{"compound": "PbGeSe2", "space_group": "No. 129", "method": "PBEsol+SOC", "remark": "doubtful: the gap is so narrow that the bands may be crossed or inverted", "computed minimum direct energy gap [eV]": 0.104}
{"compound": "K2InBiCl6", "space_group": "R3", "system": "+3.38% shear strain between [11-20] and [0001]", "method": "HSE06 hybrid DFT", "computed minimum direct energy gap [eV]": 3.072}
{"compound": "InGaS2Se", "space_group": "No. 36", "system": "-2.25% uniaxial strain along [010], other dimensions held", "method": "evGW@r2SCAN", "computed minimum direct energy gap [eV]": 2.854}
{"compound": "Al4NAs2P", "space_group": "No. 156", "method": "HSE06 hybrid DFT", "computed minimum direct energy gap [eV]": 0.499, "reciprocal of the direction-averaged inverse hole effective mass [m_e]": 0.344, "G_VRH [GPa]": 33.40, "VRH-averaged elastic modulus E [GPa]": 89.44, "elastic stiffness c11 [GPa]": 125.9, "elastic stiffness c12 [GPa]": 86.01}
{"compound": "Cu2SiO3", "space_group": "No. 36", "method": "DFT-LDA", "computed minimum direct energy gap [eV]": 1.393}
{"compound": "scheelite-type CaMoO4", "space_group": "No. 88", "system": "+1% biaxial strain in the (001) plane", "method": "DFT (PBEsol)", "computed minimum direct energy gap [eV]": 3.385, "measured": "unstrained CaMoO4 (I41/a): band gap 3.87 eV (powder, optical band gap)"}
{"compound": "LuGaB2O6", "space_group": "No. 148", "method": "HSE06 hybrid DFT", "computed minimum direct energy gap [eV]": 7.042}
{"compound": "In2BiSbS6", "space_group": "No. 31", "system": "+1.5% biaxial strain in the (100) plane", "method": "r2SCAN meta-GGA", "computed minimum direct energy gap [eV]": 1.978}
{"compound": "Ga2O3", "space_group": "No. 194", "method": "HSE06 hybrid DFT", "computed minimum direct energy gap [eV]": 3.968, "measured": "Ga2O3 (β, C2/m): smallest direct gap 4.9 eV (ARPES)"}
{"compound": "calcite-type MgCO3", "method": "HSE06 hybrid DFT", "computed minimum direct energy gap [eV]": 7.627}
{"compound": "Mg2Zn3S4Te", "space_group": "No. 160", "method": "DFT (PBEsol)", "remark": "doubtful: the gap is so narrow that the bands may be crossed or inverted", "computed minimum direct energy gap [eV]": 0.124}
{"compound": "Cd3ZnSTe3", "space_group": "No. 160", "method": "DFT (PBEsol)", "computed minimum direct energy gap [eV]": 0.260}
{"compound": "Zn3CdO2S2", "space_group": "No. 5", "method": "OFR2", "computed minimum direct energy gap [eV]": 0.960}
{"compound": "LuSc3O6", "space_group": "No. 146", "system": "on the lattice of LaSc3O6", "method": "DD-r2SCANH", "computed minimum direct energy gap [eV]": 6.853}
{"compound": "AlInGa2S4Se2", "space_group": "No. 1", "system": "+0.8% uniaxial strain along [010]", "method": "HSE06 hybrid DFT", "computed minimum direct energy gap [eV]": 1.794, "total energy per atom referenced to zero strain [meV/atom]": 0.209, "tension-positive uniaxial stress [GPa]": 0.342}
{"compound": "Sc2SiGeSe6", "space_group": "R3", "system": "-1.5% biaxial strain in the (0001) plane", "method": "PBE0", "computed minimum direct energy gap [eV]": 2.749}